First-principles data

r2SCAN run on hexagonal Al1 C1 Lu1 O1 (No. 186) finished: formation energy = -1.9 eV per atom
r²SCAN+U run on MnV(BO3)2 (R-3) finished: formation energy = -2.5 eV per atom
r2SCAN run on GdCoIr2B2 (P6/mmm) finished: formation energy = -0.6 eV per atom
r²SCAN+rVV10 run on orthorhombic Al1 As2 K2 Na1 (No. 72) finished: formation energy = -0.7 eV per atom
r²SCAN+rVV10 run on rock-salt NiO finished: formation energy = -1.2 eV per atom [experiment: formation enthalpy -244 kJ/mol, or -1.26 eV/atom (298 K)]
r2SCAN run on tetragonal Be1 Cs2 Mn2 Se4 (No. 134) finished: formation energy = -1.2 eV per atom
r²SCAN+rVV10 run on hexagonal Cl1 Rh1 Se1 (No. 186) finished: formation energy = -0.8 eV per atom
r²SCAN+rVV10 run on β-HfNBr (R-3m) finished: formation energy = -1.9 eV per atom
HSEsol run on orthorhombic Cd2 S1 Te1 (No. 33) finished: formation energy = -0.6 eV per atom
r²SCAN+rVV10 run on CuSiB6 (C2/m) finished: formation energy = 0.1 eV per atom
r2SCAN run on trigonal As2 K1 O8 Ta1 (No. 164) finished: formation energy = -2.0 eV per atom
HSE06 run on KCo2F6 (F-43m) finished: formation energy = -2.5 eV per atom
r2SCAN run on tetragonal B1 Ni1 (No. 141) finished: formation energy = -0.2 eV per atom [experiment: B1 Ni1 (Cmcm): formation enthalpy -46 kJ/mol (quoted from thermochemical reference data)]
r²SCAN+rVV10 run on TlBi2O4Br (P4/nmm) finished: formation energy = -1.1 eV per atom
r2SCAN run on hexagonal B2 P2 V3 (No. 194), nonmagnetic calculation finished: formation energy = -0.9 eV per atom
PBE run on cubic Na1 S8 Zr4 (No. 216) finished: formation energy = -1.5 eV per atom
r2SCAN run on TlPbLaSe6 (I4cm) finished: formation energy = -0.9 eV per atom
r2SCAN run on Fe3NiP4 (Pm) finished: formation energy = -0.4 eV per atom
r2SCAN run on monoclinic Lu4 O5 S1 (No. 10) finished: formation energy = -3.6 eV per atom
PBE run on orthorhombic O2 Zr1 (No. 29) finished: formation energy = -3.4 eV per atom [experiment: O2 Zr1 (monoclinic, P21/c): formation enthalpy -1100.6 kJ/mol (298 K)]
r2SCAN run on cubic Lu1 Ni4 Sb1 (No. 216) finished: formation energy = -0.3 eV per atom
r2SCAN run on cubic H6 Li1 Mg2 Mn1 (No. 225) finished: formation energy = -0.3 eV per atom
r2SCAN run on monoclinic B1 C3 N3 Sr2 (No. 8) finished: formation energy = -0.4 eV per atom
r²SCAN+U run on HgCrSiF6 (P4/m) finished: formation energy = -2.7 eV per atom
r2SCAN run on rock-salt InP finished: formation energy = -0.1 eV per atom [experiment: InP (F-43m): formation enthalpy -75 kJ/mol (298 K, thermochemical tables)]
r2SCAN run on tetragonal Mg1 Ti2 Tl1 (No. 123) finished: formation energy = 0.0 eV per atom
r2SCAN run on monoclinic Cs2 Ga1 Gd1 O4 (No. 4) finished: formation energy = -2.4 eV per atom
PBE run on rhombohedral Ga3 Li11 (No. 160) finished: formation energy = -0.2 eV per atom
r2SCAN run on Ta3Mn3C (P4mm) finished: formation energy = -0.1 eV per atom
PBE run on tetragonal Li1 Te2 Tl1 (No. 122) finished: formation energy = -0.4 eV per atom
PBE run on tetragonal Cs2 N4 W1 Zr1 (No. 82) finished: formation energy = -0.8 eV per atom
r²SCAN+rVV10 run on monoclinic Ag3 Ba2 Li1 S4 (No. 8) finished: formation energy = -1.2 eV per atom